Calculated properties

Q: What does r2SCAN+rVV10 give for AgTe2Tm (#156)?
A: The crystal density is 7.22 g/cm^3 and the formation energy ΔE_cp relative to the most competing phases is 37 meV/atom.
When it is measured, the density is 7.93 g/cm³ (trigonal, CuScS2 type, X-ray).

Task: estimate the r²SCAN result for B4CoFe3 (#6).
Answer: average volume per atom 8.0 Å3/atom

Q: What does r²SCAN give for BCu2GaSe4 (#82) (remark: no self-trapped carrier was found)?
A: The hole self-trapping energy is 0.00 eV.

Q: What does HSE06 give for Y2W3O12 (C2/c)?
A: The computed minimum vertical gap between the valence and conduction bands is 5.33 eV and the computed band gap with SOC is 5.23 eV.

Task: estimate the r²SCAN result for AlFeGe (#107).
Answer: ΔE_f -0.04 eV atom⁻¹

Q: What does r²SCAN give for In4Pu (#74)?
A: The crystal density is 9.21 g/cm^3, the formation energy ΔE_cp relative to the most competing phases is 27 meV/atom, the cohesive energy is 2.88 eV atom⁻¹ and the density of states at the Fermi energy is 0.63 per eV per atom.

Q: What does r2SCAN+D4 give for GeSb4Se4 (#164)?
A: The ΔE_f is -0.17 eV atom⁻¹.

Q: What does r²SCAN give for the La32N31Te(1 0 0) surface (#221)?
A: The E_surf is 0.45 J/m^2.

Task: estimate the r²SCAN result for the NiPdSi(10-10) surface (#189) (treated as non-magnetic).
Answer: E_surf 1.90 J/m^2

Task: estimate the r2SCAN, against HSE06's band edges result for a Co interstitial in Ge2HfO6 (#15).
Answer: donor CTL below the CB minimum 1.64 eV and depth ΔE of the deepest defect level from the closer of E_c and E_v 2.48 eV

Task: estimate the r2SCAN+rVV10 result for ScMo (P4/nmm).
Answer: total magnetic moment per atom 0.00 μ_B/atom

Task: estimate the r²SCAN result for InMoTi2 (#123).
Answer: crystal density 7.32 g/cm^3, formation energy ΔE_cp relative to the most competing phases -87 meV/atom, cohesive energy 4.64 eV atom⁻¹ and density of states at the Fermi energy 0.66 per eV per atom

Task: estimate the r2SCANh result for ordered Cu2W0.125Mo0.875O4 (#23).
Answer: average volume per atom 14.8 Å3/atom

Q: What does r²SCAN give for Al3Ge2O14SbSr3 (#150)?
A: The crystal density is 4.59 g/cm^3, the formation energy ΔE_cp relative to the most competing phases is -26 meV/atom and the cohesive energy is 5.65 eV atom⁻¹.

Q: What does r2SCAN+rVV10 give for Ag3La2Mg5 (#36)?
A: The elongation of the Wulff polyhedron is 1.03, the equilibrium morphology flatness is 1.03, the fraction of the Wulff shape covered by the predominant {hkl} family is 24 %, the Wulff-shape surface energy Σγ_hkl A_hkl/ΣA_hkl is 1.006 J/m^2, the formation energy at a particle size of 5 nm is 0.009 eV atom⁻¹ and the sphericity of the equilibrium crystal shape is 0.97.

Task: estimate the r2SCAN+U result for nickel niobate (#2).
Answer: average volume per atom 12.4 Å3/atom
When NiNb2O6 (Pbcn) is measured, the volume is 11.09 Å³/atom (diffraction).

Q: What does r2SCAN+rVV10 give for Al5CoGd (#123)?
A: The elongation of the Wulff polyhedron is 1, the equilibrium morphology flatness is 1.217, the Wulff-shape surface energy Σγ_hkl A_hkl/ΣA_hkl is 1.76 J/m^2, the formation energy at a particle size of 5 nm is -0.201 eV atom⁻¹ and the sphericity of the equilibrium crystal shape is 0.96.

Task: estimate the HSE06 result for ErSeBr (Pmmn) (remark: 4f levels left out).
Answer: computed bandgap energy 3.12 eV

Task: estimate the r²SCAN result for the (131) surface of Zr5TaC6 (C2/m).
Answer: work function 3.67 eV

Task: estimate the r²SCAN result for Bi2O2(TeO3) (Aem2).
Answer: crystal density 7.75 g/cm^3, formation energy ΔE_cp relative to the most competing phases -25 meV/atom and cohesive energy 3.90 eV atom⁻¹
When Bi2O2(TeO3) (Aem2) is measured, the density is 7.78 g/cm³ (smirnite, specific gravity).

Task: estimate the r²SCAN result for C54 TiGe2 (Fddd).
Answer: modulus of rigidity (G) 92 GPa and E-modulus 220 GPa

Task: estimate the r2SCAN+rVV10 result for Cd7Hg8S8Te8Ti (#1) (remark: the magnetic order is undecided).
Answer: maximum local moment m_max 1.36 μ_B, magnetic polarization J 0.02 T and FM stabilisation energy against the most favourable competing order 1 meV per magnetic atom

Q: What does r2SCAN+rVV10 give for Ho2InNi2 (#65)?
A: The modulus of rigidity (G) is 42 GPa and the E-modulus is 110 GPa.

Q: What does NEVPT2 give for CdMg2Se2Te (#36)?
A: The Co(II) ⁴T1(F) d–d band energy is 0.671 eV and the energy of the ⁴T_1(⁴P) absorption band of Co²⁺ is 2.26 eV.